DFT results

| Compound | Symmetry | System | expt. | Theory | Result |
|---|---|---|---|---|---|
| InCuIrTa | F-43m, No. 216 | - | - | r²SCAN | single-crystal elastic constant C44 95.12 GPa; Hill-averaged Poisson ratio 0.425 |
| Cu2Ni2Co3 | R3m, No. 160 | - | - | PET-OMat-S (machine-learned potential) | single-crystal elastic constant C44 64.20 GPa; Hill-averaged Poisson ratio 0.305; longitudinal sound speed in the polycrystalline material 5.592 km/s; polycrystalline shear wave velocity 2.960 km/s; Debye temperature (elastic) 441.8 K |
| khatyrkite (CuAl2) | - | - | Poisson's ratio 0.34, Debye temperature 402 K (single crystal, from elastic constants, pulse-echo-overlap elastic constants at 4.2 K) | PET-OMAD-S (machine-learned potential) | single-crystal elastic constant C44 29.24 GPa; Hill-averaged Poisson ratio 0.344; longitudinal sound speed in the polycrystalline material 5.744 km/s; polycrystalline shear wave velocity 2.802 km/s; Debye temperature (elastic) 384.7 K |
| Hg2Mg2SeTe3 | P3m1, No. 156 | - | - | MACE-MPA-0 (machine-learned potential) | single-crystal elastic constant C44 10.91 GPa; Hill-averaged Poisson ratio 0.333; longitudinal sound speed in the polycrystalline material 3.044 km/s; polycrystalline shear wave velocity 1.523 km/s; Debye temperature (elastic) 156.4 K |
| Al3Ga4NAs6 | R3m, No. 160 | - | - | PET-OMat-S (machine-learned potential) | single-crystal elastic constant C44 31.70 GPa; Hill-averaged Poisson ratio 0.308; calculated Vickers hardness (empirical relation) 4.384 GPa; longitudinal sound speed in the polycrystalline material 4.849 km/s; polycrystalline shear wave velocity 2.556 km/s; Debye temperature (elastic) 303.7 K |
| FeRh5 | P4/mmm, No. 123 | - | - | SevenNet-0 (machine-learned potential) | single-crystal elastic constant C44 111.0 GPa; max. Γ phonon freq. (computed cell) 263.6 1/cm; Hill-averaged Poisson ratio 0.349; longitudinal sound speed in the polycrystalline material 4.781 km/s; polycrystalline shear wave velocity 2.300 km/s; Debye temperature (elastic) 320.4 K |
| Ga2Hf3 | P4/mbm, No. 127 | - | - | PET-OMat-S (machine-learned potential) | single-crystal elastic constant C44 98.12 GPa; Hill-averaged Poisson ratio 0.271; longitudinal sound speed in the polycrystalline material 4.267 km/s; polycrystalline shear wave velocity 2.391 km/s; Debye temperature (elastic) 294.9 K |
| IrTlS2 | P63/mmc, No. 194 | - | - | PET-OMat-S (machine-learned potential) | single-crystal elastic constant C44 14.31 GPa; Hill-averaged Poisson ratio 0.329; longitudinal sound speed in the polycrystalline material 3.070 km/s; polycrystalline shear wave velocity 1.550 km/s; Debye temperature (elastic) 187.3 K |
| Co2Pt5Zr | I4/mmm, No. 139 | - | - | SevenNet-l3i5 (machine-learned potential) | single-crystal elastic constant C44 93.31 GPa; Hill-averaged Poisson ratio 0.348; longitudinal sound speed in the polycrystalline material 4.533 km/s; polycrystalline shear wave velocity 2.188 km/s; Debye temperature (elastic) 297.0 K |
| Zn2Hg3STe4 | R3m, No. 160 | - | - | PET-OMAD-S (machine-learned potential) | single-crystal elastic constant C44 13.73 GPa; Hill-averaged Poisson ratio 0.364; longitudinal sound speed in the polycrystalline material 2.995 km/s; polycrystalline shear wave velocity 1.385 km/s; Debye temperature (elastic) 149.3 K |
| LiMgSrSi2 | P42/mmc, No. 131 | on the lattice of SrMgZnSi2 | - | PET-OMat-S (machine-learned potential) | single-crystal elastic constant C44 49.46 GPa; Hill-averaged Poisson ratio 0.181; longitudinal sound speed in the polycrystalline material 5.985 km/s; polycrystalline shear wave velocity 3.735 km/s; Debye temperature (elastic) 443.9 K |
| W3GeSi5 | I4mm, No. 107 | - | - | SevenNet-l3i5 (machine-learned potential) | single-crystal elastic constant C44 112.5 GPa; Hill-averaged Poisson ratio 0.309 |
| KMnVF6 | P312 | - | - | CHGNet 0.3.0 (machine-learned potential) | single-crystal elastic constant C44 5.77 GPa; Hill-averaged Poisson ratio 0.347; longitudinal sound speed in the polycrystalline material 3.234 km/s; polycrystalline shear wave velocity 1.564 km/s; Debye temperature (elastic) 203.8 K |
| AuHg2GaTe4 | I-42m | - | - | PET-OMat-S (machine-learned potential) | single-crystal elastic constant C44 22.67 GPa; Hill-averaged Poisson ratio 0.310; longitudinal sound speed in the polycrystalline material 2.859 km/s; polycrystalline shear wave velocity 1.501 km/s; Debye temperature (elastic) 154.3 K |
| Ag3Li | Pm-3m, No. 221 | on the lattice of PtAg3 | - | r²SCAN | single-crystal elastic constant C44 37.69 GPa; Hill-averaged Poisson ratio 0.345; longitudinal sound speed in the polycrystalline material 3.620 km/s; polycrystalline shear wave velocity 1.762 km/s; Debye temperature (elastic) 230.6 K |
| D022 TaAl3 | I4/mmm | - | - | MACE-MPA-0 (machine-learned potential) | single-crystal elastic constant C44 133.3 GPa; Hill-averaged Poisson ratio 0.211; longitudinal sound speed in the polycrystalline material 6.649 km/s; polycrystalline shear wave velocity 4.024 km/s; Debye temperature (elastic) 533.6 K |
| NbCoCu4 | F-43m | on the lattice of NbIrCu4 | - | r²SCAN | single-crystal elastic constant C44 74.58 GPa; largest atomic spin magnetic moment 1.728 Bohr magnetons; Hill-averaged Poisson ratio 0.300; longitudinal sound speed in the polycrystalline material 5.438 km/s; polycrystalline shear wave velocity 2.907 km/s; Debye temperature (elastic) 415.1 K |
| Al3RuFe2 | P4/mmm, No. 123 | - | - | PET-OMat-S (machine-learned potential) | single-crystal elastic constant C44 109.8 GPa; Hill-averaged Poisson ratio 0.276; longitudinal sound speed in the polycrystalline material 6.383 km/s; polycrystalline shear wave velocity 3.553 km/s; Debye temperature (elastic) 505.9 K |
| Mg3Zn3Se5Te | P3m1 | - | - | SevenNet-0 (machine-learned potential) | single-crystal elastic constant C44 14.98 GPa; Hill-averaged Poisson ratio 0.337; longitudinal sound speed in the polycrystalline material 4.110 km/s; polycrystalline shear wave velocity 2.039 km/s; Debye temperature (elastic) 229.0 K |
| Co4WAl5 | P4/mmm, No. 123 | - | - | PET-OMat-S (machine-learned potential) | single-crystal elastic constant C44 134.0 GPa; Hill-averaged Poisson ratio 0.280; longitudinal sound speed in the polycrystalline material 6.421 km/s; polycrystalline shear wave velocity 3.547 km/s; Debye temperature (elastic) 509.1 K |
| SnCdRb2Te4 | I-42m, No. 121 | - | - | PET-OMAD-S+D3(BJ) (machine-learned potential) | single-crystal elastic constant C44 15.03 GPa; Hill-averaged Poisson ratio 0.239; longitudinal sound speed in the polycrystalline material 2.785 km/s; polycrystalline shear wave velocity 1.631 km/s; Debye temperature (elastic) 169.3 K |
| FeMgC2O6 | R-3, No. 148 | - | - | MACE-MPA-0 (machine-learned potential) | single-crystal elastic constant C44 35.15 GPa; Hill-averaged Poisson ratio 0.312; longitudinal sound speed in the polycrystalline material 7.080 km/s; polycrystalline shear wave velocity 3.702 km/s; Debye temperature (elastic) 574.5 K |
| CdTi4C3 | P63/mmc, No. 194 | - | - | PET-OMAD-S (machine-learned potential) | single-crystal elastic constant C44 63.85 GPa; Hill-averaged Poisson ratio 0.254; longitudinal sound speed in the polycrystalline material 6.717 km/s; polycrystalline shear wave velocity 3.857 km/s; Debye temperature (elastic) 553.1 K |
| InGa3NAs3 | P3m1 | - | - | PET-OMat-S (machine-learned potential) | single-crystal elastic constant C44 28.52 GPa; Hill-averaged Poisson ratio 0.405; calculated Vickers hardness (empirical relation) 1.900 GPa |